DFT results

RPBE run on B1 CdO finished: mean atomic volume = 14 A^3/atom; vs observed: volume = 12.94 Å³/atom (diffraction)
DFT (LDA) run on orthorhombic Cl4HfN4Ti3 (space group Cmm2), 2D sheet, 1 ML (remark: doubtful) finished: E_vac − E_CBM = 5.8 eV
HSE06@PBE run on rhombohedral GeSeSnTe (space group R3m), (11-20) facet, 4.2 Å thin film finished: calculated E_gap = 1.2 eV
WC run on cubic Pt (space group Fm-3m) (remark: doubtful) finished: density of states within about 0.4 eV of the Fermi energy = 1.491 states/eV per atom
DFT-PBEsol run on HfS2, neutral hafnium vacancy (VHf) in a sheet, cell size N_atoms = 36 (remark: doubtful: the moment doesn't fit the electron count, so bands are partly filled on this k-mesh) finished: net spin magnetization integrated over the cell = 3 μ_B, highest spin magnetic moment among all atomic sites = 0.240 μ_B
DFT-PBEsol run on ZrNiAl (space group P-62m), (10-10) surface, 17.7 Å film finished: density of states within about 0.2 eV of the Fermi energy = 0.631 states/eV per atom
DFT-PBEsol run on InN3Sc2, (001)-oriented film, film thickness ~10 Å, {110}-oriented with respect to the parent cubic axes, Y in place of the outermost Sc finished: E_vac − E_CBM = 2.4 eV
DFT-PBE run on tetragonal LaP2Ru2 (space group I4/mmm), substitutional strontium on the lanthanum site (SrLa), substitution level 1/5 finished: density of states within about 0.4 eV of the Fermi energy = 0.488 states/eV per atom
rev-vdW-DF2 run on trigonal MoS3SeTa (space group P3m1) finished: length of lattice vector a = 3.279 Å, lattice constant c = 12.38 Å
DFT-r2SCAN run on orthorhombic CdHgMgTe3 (space group Imm2), (0 1 0) facet, 6.9 Å thin film finished: surface formation energy = 0.3 J m⁻²
DFT-PBE run on orthorhombic SbZn (space group Pbca), (1 0 0) facet, 9.4 Å thin film finished: E_vac − E_VBM = 4.8 eV
DFT-PBE run on cubic CoFe7 (space group Im-3m) finished: density of states within about 0.4 eV of the Fermi energy = 0.778 states/eV per atom, spin polarisation of the electronic states near the Fermi level = 11.67 %, highest spin magnetic moment among all atomic sites = 2.447 μ_B
PBE0@PBE run on Bi3SbTe6, neutral Te vacancy (site 5 of 6) in a sheet, 20-atom cell (remark: doubtful) finished: E_vac − E_CBM = 3.9 eV
HSE06@PBE run on rhombohedral S2Se4Sn3 (space group R3), 2D sheet, 2L finished: calculated E_gap = 1.5 eV
HSE06@PBE run on Ge5Si3 (space group P3m1) finished: calculated largest gap near E_F = 0.725 eV, calculated highest occupied to lowest unoccupied eigenvalue gap = 0.725 eV
DFT (LDA) run on rhombohedral BN, 2D sheet, 2L (remark: doubtful) finished: E_vac − E_CBM = 1.7 eV; vs observed: BN (cubic, F-43m): electron affinity = -0.3 eV